First-principles data

Compound  Space group  Case  Functional  Remark  Result  experimental value
MgCd2ZnSe4  R3m  point defect As_Se (next to 3 Cd and 1 Mg), 25% As substitution  PBEsol  -  unit-cell edge length a 4.111 Å; unit-cell edge length c 42.66 Å; average distance from the dopant site to its 4 nearest neighbors 2.652 Å; volume change per atom -0.663 %  -
wurtzite magnesium telluride  -  (10-10) face, film thickness 4.0 Å  PBEsol+D3  -  ionization energy 5.87 eV  -
Mg2Zn3O5  R3m  point defect N_O (site 4 of 5), 20% N substitution  PBE+D3(BJ)  -  net μ_spin per cell 0.966 μB; maximum atom-resolved spin moment 0.970 μB  -
niobium nitride  -  thin (11-20)-oriented layer, thickness of about 9 Å, with substitution of the outermost Nb by In  PBE  -  mean nearest-neighbour distance 2.144 Å; thickness between the outermost atoms 8.761 Å; minimum distance d_min from a substitution site to any atom in the rest of the slab 2.360 Å  -
HfZr2CN2  Imm2  (010) surface, 4.6 Å film  PBEsol  -  specific surface energy 1.82 J/m2  -
Sn3GeO8  Pmmm  neutral O vacancy (site 4 of 4), 24-atom cell  PBEsol  -  avg. 1NN radial relaxation around the defect (+ outward, − inward) -0.097 Å; largest displacement of a host atom 0.156 Å  -
corundum-type gallium(III) oxide  -  (0001) face, film thickness 9.1 Å  PBE+D3  -  ionization energy 6.83 eV  -
Cd5S3Se2  R3m  (11-20) face, film thickness 8.5 Å  PBE  -  theoretical minimum direct band gap 1.528 eV  -
GaAlN2  P3m1  (11-20) surface, 6.3 Å film  PBEsol  -  conduction band minimum below the vacuum level 3.64 eV  -
anti-Ruddlesden-Popper Ca4P2O  -  (100) face, film thickness 6.7 Å  HSE06  doubtful: the step to a band edge, which was taken from another method's bands, may not hold here  ionization energy 3.34 eV  -
WMoO6  Pm  2D sheet, 2-layer stack  PBE0@PBE  -  theoretical minimum direct band gap 3.987 eV  -
BaPtSb  P-6m2  (11-20) face, film thickness 9.2 Å  r²SCAN  doubtful: it includes the strain energy of another functional's geometry  specific surface energy 0.76 J/m2  -
WTi5C6  P-1  point defect Cl_C (next to 4 Ti and 2 W), 1 in every 18 substituted  r²SCAN  doubtful: it includes the strain energy of another functional's geometry  energy of substitution 1.41 eV  -
CuSb2AlTe5  P3m1  -  PBE+D3(BJ)  -  unit-cell edge length a 4.117 Å; unit-cell edge length c 16.36 Å  -
Al3P2As  Imm2  -  HSE06@PBE  -  theoretical band gap Eg 2.15 eV  -
Bi4Se5S  Pm  -  PBE+D3(BJ)  -  cell volume per atom 27.8 Å³ per atom  -
Zr2Pt2Si3Ge  Pmm2  -  LDA  -  theoretical density 9.372 g cm⁻³; mean nearest-neighbour distance 2.562 Å; unit-cell edge length a 3.663 Å; unit-cell edge length b 7.358 Å; unit-cell edge length c 4.795 Å; mean bond length at the Si site for 8-fold coordination 2.646 Å  -
HfNb2  P-3m1  (11-20) surface, 9.4 Å film  r2SCAN+rVV10  -  WF 4.60 eV  -
LiCo2  P63/mmc  point defect Ni_Co (site 1 of 2), 12.5% Ni substitution  PBE  -  average DOS within approximately ±0.4 eV of the Fermi level 1.019 states/eV per atom; spin polarisation near the Fermi level -62.10 %; net μ_spin per cell 11.15 μB; maximum atom-resolved spin moment 1.691 μB  -
Na3BiO4  P2/c  neutral Bi vacancy, 32-atom cell  r²SCAN  -  avg. 1NN radial relaxation around the defect (+ outward, − inward) 0.224 Å; largest displacement of a host atom 0.310 Å  -
CoPtNi  I4mm  -  PBEsol  -  cell volume per atom 12.1 Å³ per atom  -
bismuth(III) selenide  Pnma  -  HSE06  -  theoretical band gap Eg 1.46 eV  Bi2Se3 (layered, ambient-pressure phase, R-3m): band gap 0.16 eV (optical)
RuNiSi2  P4/mmm  (110) surface, 4.1 Å film  AM05  doubtful: it includes the strain energy of another functional's geometry  specific surface energy 1.57 J/m2  -
B1 indium nitride  -  (001) face, film thickness 7.0 Å  rev-vdW-DF2  -  average DOS within approximately ±0.2 eV of the Fermi level 0.129 states/eV per atom  -
Sn2GeSe6  C2/m  point defect V_Sn^{0}, 27 atoms per supercell, pure elements as reference  PET-MAD-S 1.6+D3(BJ) (machine-learned potential)  -  E_f 2.23 eV  -
zinc silicon nitride  R3m  -  PET-MAD-S 1.6 (machine-learned potential)  -  cell volume per atom 10.4 Å³ per atom  -
In6PAs5  Cm  neutral In vacancy (site 3 of 6), 36-atom cell  r²SCAN  -  theoretical maximum gap around the Fermi energy 0.283 eV; theoretical E_LUMO − E_HOMO 0.000 eV  -
PdPtGe  Pm  -  r²SCAN  -  average DOS within approximately ±0.4 eV of the Fermi level 0.213 states/eV per atom  -
Ga2NAs  P3m1  (11-20) face, film thickness 7.2 Å  MACE-MPA-0 (machine-learned potential)  -  specific surface energy 0.18 J/m2  -
La2TaSbO8  Cm  -  r²SCAN  -  formation energy -3.04 eV atom⁻¹  -
Cu3Al  P4/mmm  point defect V_Al^{0}, cell size N_atoms = 32  PBE  -  average DOS within approximately ±0.4 eV of the Fermi level 0.321 states/eV per atom  -
rocksalt lead telluride  Fm-3m  (001) face, film thickness 19.7 Å  PBE  -  specific surface energy 0.15 J/m2  -